First-principles data

- SrCo2Al9 (P6/mmm), Zn substituting for Co, 1 in 4: DFT-HSE06 mean density of states in a window of roughly ±0.4 eV centred on EF 0.233 states/eV per atom
- SrMgAu2Ga2 (P-3m1): DFT-PBEsol (remark: doubtful) mean density of states in a window of roughly ±0.4 eV centred on EF 0.393 states/eV per atom
- WV2O6 (P42/mnm): r²SCAN+rVV10 mean density of states in a window of roughly ±0.4 eV centred on EF 0.371 states/eV per atom, spin polarization near the Fermi level 99.21 %, largest atomic spin magnetic moment 1.562 Bohr magnetons; vs observed: ordered moment = 0.9 μB (for V, neutron powder diffraction)
- BaSr2FeO5, (010) film, about 12 Å thick (on the ordered crystal's own axes): vdW-DF-cx calculated band gap 0.00 eV
- Pt2Ni5 (C2/m), (001) surface, 11.3 Å film: DFT-PBEsol mean density of states in a window of roughly ±0.2 eV centred on EF 1.688 states/eV per atom, spin polarization near the Fermi level -63.88 %, largest atomic spin magnetic moment 0.840 Bohr magnetons
- Li2CuSn2, (001) surface slab, thickness ≈ 10 Å: DFT-r2SCAN work function Φ 3.89 eV
- CaSnTeO6 (P312), (11-20) surface plane, 5.3 Å thick: MACE-MPA-0+D3(BJ) (machine-learned potential) E_surf 1.43 J m⁻²
- Y3Co2Ni (P4/mmm): PET-OMat-S (machine-learned potential) atomic volume 18.9 Å³ per atom
- CaYPd5Si2 (P4/mmm), neutral Pd interstitial, 36-atom cell: r²SCAN+rVV10 mean density of states in a window of roughly ±0.4 eV centred on EF 0.404 states/eV per atom
- Bi5S8 (F-43m), P at the S position (P_{S}) (3-fold site), 1 out of 16: DFT-HSE06 (remark: doubtful: the cells may differ in a second way, such as a distortion that only some of them made, so their differences needn't come from the stated change) mean density of states in a window of roughly ±0.4 eV centred on EF 0.189 states/eV per atom
- BaSr3Pd (Cmc2_1), (110) surface plane, 7.4 Å thick: DFT-r2SCAN (remark: doubtful: it includes the strain energy of another functional's geometry) E_surf 0.51 J m⁻²
- UB2O6 (C2/c), two-dimensional crystal, 1L: rVV10 energy of cleavage 0.41 J m⁻²
- SrCuSF (P4/nmm), (100) surface plane, 9.7 Å thick: DFT-PBEsol ionization energy 3.80 eV
- ilmenite-type CaSnO3, Ag at the Ca position (Ag_{Ca}), 1 out of 8: DFT-r2SCAN substitution energy 7.36 eV
- GeSe (Imm2), (010) surface plane, 15.8 Å thick: DFT-PBEsol E_vac − E_CBM 4.60 eV; vs observed: GeSe (Pnma): electron affinity = 4.27 eV (ionisation energy less the band gap)
- Ag2CdGeSe2Te2 (Fmm2): DFT-PBEsol arithmetic mean of the Voigt and Reuss shear moduli 14.16 GPa, Hill Young's modulus EH 38.87 GPa, VRH Poisson's ratio 0.372, longitudinal wave speed cL in a polycrystal 3.416 km/s, vt (polycrystal) 1.542 km/s, Debye temperature from elastic constants 169.8 K